With MACE-MPA-0 (machine-learned potential), we obtain for Sr2HfZrP4 (P-1) a formation energy of -1.05 eV/atom.
Calculations on InAlGa4N6 (Cmmm, #65) (-1.6% [001] uniaxial strain) with GW (G₀W₀@r2SCAN) yield a computed smallest direct gap of 2.400 eV.
Calculations on TiIn2RbCl6 (R3, #146) with HSE06 hybrid DFT yield a magnetic moment of 0.10 μB/atom.
Calculations on 1T-NbSe2 (P-3m1) (+1.2% uniaxial strain along [1-100]) with r2SCAN+D3(BJ) yield a lattice constant a of 3.511 Å, a lattice constant c of 6.225 Å, a density of 6.314 g/cm³, a mean distance to the nearest neighbour of 2.600 Å, a shortest distance from Nb to its first shell of neighbours of 2.600 Å and a longest distance from Nb to its first shell of neighbours of 2.605 Å. Experimentally, unstrained NbSe2 (1T, P-3m1) has a = 3.53, c = 6.29 Å. Experimentally, unstrained NbSe2 (2H, P63/mmc) has a density of 6.3 g/cm³.
Calculations on Hf5Si2N3 (R-3m, #166) with N12 yield a volume of 13.6 Å³/atom.
With DFT (PBEsol), we obtain for Cr5Fe3 (Cmmm) a longitudinal speed of sound in a polycrystal of 7.112 km/s, a transverse speed of sound in a polycrystal of 3.796 km/s and an elastic Debye temperature of 568.6 K.
Calculations on SnAu2Sb (P4/mmm, #123) with PET-OMAD-S (machine-learned potential) yield a volume of 22.7 Å³/atom.
With HSE06 hybrid DFT, we obtain for Cd3MgSeTe3 (Cm, #8) a volume of 33.2 Å³/atom.
With MACE-MPA-0 (machine-learned potential), we obtain for GaCu4Y5 (P4/mmm, #123) (external pressure of 4 GPa) a volume of 20.5 Å³/atom.
Calculations on C6H10INO2 (P-1, #2) with HSE06+BSE yield a binding energy of the lowest direct exciton of 1.849 eV and a refractive index at 589 nm with excitons of 1.800.
Calculations on MgTl2H4 (I4/mmm, #139) with DFT-LDA yield a volume of 13.6 Å³/atom.
With TPSS, we obtain for Pb4SSeTe2 (Fmmm) a computed band gap of 0.38 eV.
Calculations on PtFe2 (P-3m1, #164) with r2SCAN meta-GGA yield a magnetic moment of 2.21 μB/atom.
With r2SCAN meta-GGA, we obtain for CrTi3Zr2 (R-3m, #166) a density of states within about 0.2 eV of the Fermi level of 1.049 states/eV per atom, a spin polarisation near the Fermi level of -2.94 % and a largest spin moment on one atom of 2.887 μB.
Calculations on La2SrS2F4 (I4/mmm, #139) with r2SCAN meta-GGA yield an electron effective mass of 0.57 m_e.
Calculations on BiSc5 (Cmmm, #65) with r2SCAN meta-GGA yield a density of 4.951 g/cm³, a mean distance to the nearest neighbour of 3.161 Å, a lattice constant a of 4.451 Å, a lattice constant b of 14.40 Å, a lattice constant c of 4.539 Å and a mean distance from the Sc site to its 12 nearest neighbours of 3.248 Å.
With r2SCAN meta-GGA, we obtain for In2Pu (Fd-3m, #227) (remark: doubtful; without LO-TO splitting) a highest zone-center phonon of 209 cm-1.
Calculations on CuV (P4/mmm, #123) (keeping the VRh lattice) with PET-OMat-S (machine-learned potential) yield a shear modulus (Hill average) of 37.17 GPa, a Young's modulus (Hill average) of 100.6 GPa, an elastic constant C11 of 128.2 GPa, an elastic constant C12 of 92.87 GPa, an elastic constant C13 of 118.0 GPa and an elastic constant C33 of 160.4 GPa.
Calculations on Ag4Ge2S4TeSe (Cm, #8) (-2% isotropic strain within the (001) plane) with DFT (PBEsol) yield a computed smallest direct gap of 0.410 eV.
With CHGNet 0.3.0 (machine-learned potential), we obtain for CaAg2 (Imma) (-2% biaxial strain in the (001) plane) an energy relative to the unstrained cell of 1.997 meV/atom and a mean in-plane stress, positive in tension of -0.710 GPa.
Calculations on Au3IrKC6N6 (P312, #149) with HSE06 hybrid DFT yield a computed band gap of 0.00 eV.
With r2SCAN meta-GGA, we obtain for Pb2SSe (I41/amd) a density of 7.761 g/cm³, a mean distance to the nearest neighbour of 2.984 Å, a lattice constant a of 6.084 Å, a lattice constant c of 12.15 Å and a mean distance from the Pb site to its 6 nearest neighbours of 3.041 Å.
Calculations on Ni2Ta (Fd-3m, #227) with LDA (VWN) yield a density of states within about 0.2 eV of the Fermi level of 1.417 states/eV per atom.
Calculations on kotulskite (PdTe) (P63/mmc) with DFT (PBEsol) yield a volume of 21.0 Å³/atom. In experiments on it, the volume is 21.17 Å³/atom (diffraction).
With rigid-ion Morse (force field), we obtain for CaSrO2 (P-3m1, #164) a bulk modulus of 91 GPa.
With DFT (PBEsol), we obtain for CuAgBi2O4 (P1) a volume of 18.0 Å³/atom.
Calculations on RuKO3 (P21/m, #11) with SevenNet-0 (machine-learned potential) (remark: without LO-TO splitting) yield a highest zone-center phonon of 817 cm-1.
With PET-OMAD-S (machine-learned potential), we obtain for Ti2V2C3 (R3m) a lowest optical phonon at the zone centre (negative if imaginary) of 121.0 cm⁻¹.
With WC, we obtain for AlN (Fm-3m) (-3% uniaxial strain along [110], other dimensions held) a hole mass (harmonic mean over directions) of 0.626 m_e.
Calculations on Al3Pt3NbTi (Pmm2, #25) with DFT-LDA yield a density of states within about 0.2 eV of the Fermi level of 0.633 states/eV per atom.
Calculations on MnZrGe (I4/mmm, #139) (+2.25% [001] uniaxial strain) with DFT-LDA yield a volume of 15.4 Å³/atom.
Calculations on Cu2Rb5KBr4 (C2/m, #12) with PET-MAD-S 1.6 (machine-learned potential) yield a formation energy of -1.17 eV/atom.